Computed values

formula	symmetry	system	theory	result	lab value
hexagonal Gd2O3	P-3m1	-3.6% biaxial strain in the (10-10) plane	PET-OMat-S (machine-learned potential)	volume 14.2 Å³/atom	unstrained Gd2O3 (Ia-3): volume 15.70 Å³/atom (diffraction)
Y4HfRu	P4/mmm	-	PET-MAD-S 1.6 (machine-learned potential)	elastic constant C44 27.23 GPa; Poisson's ratio (Hill average) 0.282; longitudinal speed of sound in a polycrystal 3.664 km/s; transverse speed of sound in a polycrystal 2.020 km/s; elastic Debye temperature 223.5 K	-
Au2SeTe2	C2/m	-	PET-MAD-S 1.6 (machine-learned potential)	formation energy 0.01 eV/atom	-
KMnSe2	I-4m2	-	PBEsol+SOC	net magnetic moment 1.00 μB/atom	-